Task: estimate the DFT (r2SCAN) result for La2LuAlSi2O10 (P-1, triclinic).
Answer: modulus of elasticity in shear 61 GPa and modulus of elasticity in tension 159 GPa

Task: estimate the r2SCAN+rVV10 result for the (150) LiMg2CdAlS5 surface (C2, monoclinic).
Answer: surface energy γ 0.8 J/m^2

Task: estimate the DFT (r2SCAN) result for Ca6ZnMnZr8O24 (R3, rhombohedral).
Answer: calculated density 4.63 g/cm³, decomposition energy ΔEd (compound minus competing phases) 42 meV/atom and cohesive energy 6.67 eV atom⁻¹

Q: What does DFT (r2SCAN) give for Y3Si2 (R-3, rhombohedral)?
A: The modulus of elasticity in shear is 42 GPa and the modulus of elasticity in tension is 104 GPa.

Q: What does DFT (r2SCAN) give for cubic Laves phase ScNi2?
A: The calculated density is 6.71 g/cm³, the decomposition energy ΔEd (compound minus competing phases) is -65 meV/atom, the cohesive energy is 4.93 eV atom⁻¹ and the total density of states (TDOS) at EF is 0.63 per eV per atom.

Q: What does DFT (r2SCAN) give for Hf4Si3As5 (P-42m, tetragonal)?
A: The atomic volume is 18 Å^3/atom.

Q: What does HSE06+D3 give for InAl2As3 (Cc, monoclinic)?
A: The computed energy band gap is 2.0 eV.

Q: What does DFT (r2SCAN) give for germanium arsenide (P63/m, hexagonal)?
A: The computed energy band gap is 1.6 eV.
In experiments on GeAs (monoclinic layered, C2/m), the band gap is 0.8 eV (single crystal, 77 K, scanning tunnelling spectroscopy).